Al2 Ga1 N3 [No. 164], uniaxial [112̄0] strain of +2%, laterally clamped by HSE06 → theoretical band gap Eg 3.94 eV [measured: Al2 Ga1 N3 (alloy, P63mc): band gap = 4.87 eV (film, optical transmittance and reflectance)]
ordered Ba₀.₂₅Sr₀.₇₅O [No. 221], (001) in-plane biaxial strain of -2% by optB88-vdW → atomic volume 18.0 Å3/atom